{"compound": "CdO", "space_group": "F-43m", "system": "(110) surface, 10.8 Å film", "method": "PBEsol", "E_vac − E_VBM [eV]": 5.8}
{"compound": "3R-WS2", "space_group": "R3m", "system": "sheet, 1 layer", "method": "rev-vdW-DF2", "E_vac − E_VBM [eV]": 5.9, "lab value": "WS2 (R3m): ionisation energy 5.74 eV (film, 1 layer)"}